DFT results

## A15 Nb3Os (Pm-3n, #223), [001] axis strained uniaxially by -1%
SevenNet-l3i5 (machine-learned potential) results
volume per atom: 17.3 Å3/atom
experiment: unstrained Nb3Os (Pm-3n): volume 16.93 Å³/atom (diffraction)

## Y2O3 (P21/m, #11)
DFT (PBE) results
volume per atom: 13.9 Å3/atom
experiment: Y2O3 (Ia-3): volume 15.07 Å³/atom (298 K, diffraction)

## Y6TaNbO14 (C2/m, #12), -0.75% isotropic strain within the (010) plane
DFT (PBE) results
remark: doubtful
electron band mass: 2.52 m_e

## BaSiO2S (P4/mmm, #123), P = 10 GPa
DFT (PBE) results
length of lattice vector a: 3.923 Å
lattice parameter c: 4.410 Å
density ρ: 5.616 g/cm^3
nearest-neighbor distance averaged over all atoms: 2.172 Å
Si-site bond length averaged over the 4 nearest neighbours: 1.961 Å

## AlB3N2P2 (R3m, #160)
MACE-MPA-0 (machine-learned potential) results
second-order elastic constant C44: 82.80 GPa

## ordered Mg0.2Zn0.8O (I-4m2, #119), -3% isotropic strain within the (100) plane
DFT (PBE) results
electron band mass: 0.19 m_e

## B2NP (R3m, #160), +3% isotropic strain within the (0001) plane
DFT (LDA) results
calculated direct gap E_g,dir: 1.374 eV

## LiCo3Pt4O12 (Im-3)
PBE+U results
length of lattice vector a: 7.563 Å

## PbPdS2 (Imma, #74), P = 4 GPa
DFT (r2SCAN) results
calculated direct gap E_g,dir: 0.513 eV

## Cd4Rh2HgSi (R3m, #160)
PET-OMAD-S (machine-learned potential) results
remark: without LO-TO splitting
highest Γ-point phonon frequency: 334 1/cm

## GeSi2 (I-4m2, #119)
GLLB-SC results
calculated direct gap E_g,dir: 1.038 eV

## LiCuHBr (P3m1, #156)
PET-MAD-S 1.6 (machine-learned potential) results
lowest q = 0 optical phonon frequency ν_opt (minus sign if imaginary): -533.4 1/cm

## PdSi (Fm-3m), at 1.5 GPa
WC results
calculated bandgap: 0.00 eV
experiment: PdSi (B31, Pnma) at ambient pressure: band gap 0 eV (a metal, no gap)

## KLaTi2Se6 (P4/mmm, #123)
WC results
remark: doubtful: it includes the strain energy of another functional's geometry
ΔH_f: -1.30 eV/atom

## AgZn (P4/mmm, #123)
PET-MAD-S 1.6 (machine-learned potential) results
ΔH_f: -0.04 eV/atom
experiment: AgZn (β-brass (B2), Pm-3m): formation enthalpy -6.27 kJ/mol (298 K)

## InGa2ScN4 (P3m1), -1% uniaxial strain along [0001]
DFT (PBEsol) results
remark: doubtful
ε_∞ (isotropic average): 6.746